DFT results

Hf₃WO₈ (space group #115) was studied in MACE-MPA-0 (machine-learned potential), where its average volume per atom equals 11 Å³ per atom.
As measured, MoF6 (Pnma) at ambient pressure has a volume of 14.16 Å³/atom (diffraction). MoF₆ (space group #162) (at 2 GPa) was studied in HSE06+D3 (remark: doubtful: two programs disagree under rev-vdW-DF2), where its average volume per atom equals 13 Å³ per atom.
Within r²SCAN, Ag4Al3 (space group I4mm) (-1.2% biaxial strain in the (001) plane) is found to have an average volume per atom of 16 Å³ per atom.
CrPd₂Ni (space group #119) was studied in SevenNet-l3i5 (machine-learned potential), where its average volume per atom equals 14 Å³ per atom.